DFT results

La2FeCoO6 (space group P-1, #2) | MACE-MPA-0 (machine-learned potential) (remark: without LO-TO splitting) | top optical phonon: 411 cm-1
chalcopyrite silver aluminum diselenide (space group I-42d, #122), on the lattice of AgGaSe2 | r²SCAN (remark: without LO-TO splitting) | top optical phonon: 356 cm-1
rocksalt boron monoarsenide | revTPSS | calculated band gap: 0.00 eV; vs measured: BAs (zincblende, F-43m): band gap = 1.82 eV
LiNbO3 (lithium metaniobate) (space group Pna2_1, #33), +1.2% biaxial strain in the (001) plane | RPBE | calculated band gap: 3.08 eV; vs measured: unstrained LiNbO3 (trigonal, R3c): band gap = 4.2 eV (single crystal)
Sr3Ca3Au2Hg2 (space group Amm2, #38) | PBEsol | volume: 30.3 Å³/atom
LiF (space group Fm-3m), -0.5% uniaxial strain along [001] | PBE | volume: 8.3 Å³/atom; vs measured: unstrained LiF (Fm-3m): volume = 8.17 Å³/atom (diffraction)
Ag3Cu3In2 (space group Pmm2, #25) | LDA | calculated band gap: 0.00 eV
Cd2PI (space group P3m1, #156), -2.4% biaxial strain in the (0001) plane, other dimensions held | rev-vdW-DF2 (remark: without LO-TO splitting) | top optical phonon: 300 cm-1
Cs5Cl3Br2 (space group Cmmm) | vdW-DF-cx | mean electron mass: 0.34 m_e
Mg2HgSTe2 (space group P3m1) | RPBE | volume: 32.4 Å³/atom
zincblende indium monophosphide (space group F-43m, #216), -1.5% uniaxial strain along [110] | PET-OMat-S (machine-learned potential) | lowest optical phonon at the zone centre (negative if imaginary): 284.9 cm⁻¹
IrCo2 (space group P-3m1, #164) | PBEsol (remark: not the ground state) | volume: 11.9 Å³/atom